Simulation summary

According to PBEsol, Cd<sub>2</sub>As<sub>3</sub>I (C2/c) ((010)-plane biaxial strain: -1%) has a direction-averaged hole mass m<sub>h</sub> (harmonic mean) of 0.433 m_e, a strain energy of 1.191 meV atom⁻¹ and a mean in-plane normal stress in the tension-positive convention of -0.636 GPa.

According to PET-OMat-S (machine-learned potential), MnFe5Co2 (I4/mmm) has a K<sub>0</sub> of 181 GPa.

According to r2SCAN+D3(BJ), 3R-tungsten(IV) sulfide has a volume per atom of 18 Å^3/atom. In the lab, it shows a volume of 17.74 Å³/atom (diffraction).

According to PBEsol, InGaZnO4 (R3m) has a m<sub>e</sub>* of 0.19 m_e. Experiment gives InGaZnO4 (amorphous) an electron mass of 0.34 m_e.

At the HSE06 level, Ag<sub>5</sub>In<sub>2</sub> (Cccm) shows an electronic DOS in a window of about ±0.4 eV centered on the Fermi energy of 0.275 states/eV per atom.

At the LDA level, ordered Hg<sub>0.75</sub>Mg<sub>0.25</sub>S<sub>0.25</sub>Te<sub>0.75</sub> (R3m) shows a volume per atom of 30 Å^3/atom.

At the r2SCAN level, YPd (Cmcm) (with the lattice vectors of YCu) shows an electronic DOS in a window of about ±0.2 eV centered on the Fermi energy of 0.643 states/eV per atom, a mean Fermi velocity ⟨v<sub>F</sub>⟩ of 4.997 10⁵ m/s, a G<sub>VRH</sub> of 30.63 GPa, a modulus of elasticity (Hill average) of 83.67 GPa, a Poisson's ratio (Hill) of 0.366 and a polycrystalline P-wave velocity of 4.382 km/s.

According to rVV10, CH<sub>7</sub>Al<sub>3</sub>O (P-1) has a lowest q = 0 optical phonon frequency ν<sub>opt</sub> (minus sign if imaginary) of 53.54 cm⁻¹.

According to rVV10, C<sub>2</sub>H<sub>6</sub>Zn (P2<sub>1</sub>/c) (at 3 GPa) has a volume per atom of 8 Å^3/atom.

According to TASK, ordered K<sub>2</sub>PtTe<sub>1.5</sub>Se<sub>0.5</sub> (Cm) ((100)-plane biaxial strain: +0.8%) (remark: doubtful) has a direction-averaged hole mass m<sub>h</sub> (harmonic mean) of 1.553 m_e.

According to MS0, Cu3Pb3Se5Te (P3m1) has an electronic DOS in a window of about ±0.4 eV centered on the Fermi energy of 0.556 states/eV per atom.

At the PBEsol level, BaAu<sub>2</sub> (Cmmm) shows a θ<sub>D</sub> from elastic constants of 146.4 K.